PET-OMAD-S (machine-learned potential) predicts that SrTaP₂Br (space group Ima2, no. 46) has a lowest zone-centre optic mode frequency (negative when imaginary) of -46.59 cm-1.
PET-OMat-S (machine-learned potential) predicts that NaSbSeTe (space group P3m1, no. 156) (remark: doubtful: it relaxed to a cell whose proportions differ from the given one's by over 8%) has a lowest zone-centre optic mode frequency (negative when imaginary) of 39.97 cm-1.
HSEsol gives MgSiN2 (space group R3m) a computed E_gap of 2.64 eV. Measurements on MgSiN2 (wurtzite-type superstructure, orthorhombic, Pna21) find a band gap of 5.6 eV (powder, X-ray absorption and emission spectroscopy).
SevenNet-0 (machine-learned potential) predicts that ordered Sr₀.₅Ca₀.₅CrBi₂ (space group P4mm, no. 99) (remark: not the ground state) has a lowest zone-centre optic mode frequency (negative when imaginary) of 27.18 cm-1.
DFT (PBE) gives InBP₂ (space group R3m, no. 160) (remark: doubtful: the gap is so narrow that the bands may be crossed or inverted) a computed smallest direct gap of 0.191 eV.
DFT (PBEsol) predicts that an ultrathin sheet of boron nitride (+2% equibiaxial in-plane strain) has a strain energy of 22.87 meV per atom and an avg. in-plane σ2D (tension > 0) of 6.544 N/m.
DFT-LDA gives rock-salt CaSe (space group Fm-3m) (at 0.5 GPa) a me* of 0.36 m_e.
rigid-ion Morse (force field) gives ordered Zr₀.₅Ti₀.₅O₂ (space group Cmmm, no. 65) an average volume per atom of 11.6 Å^3/atom.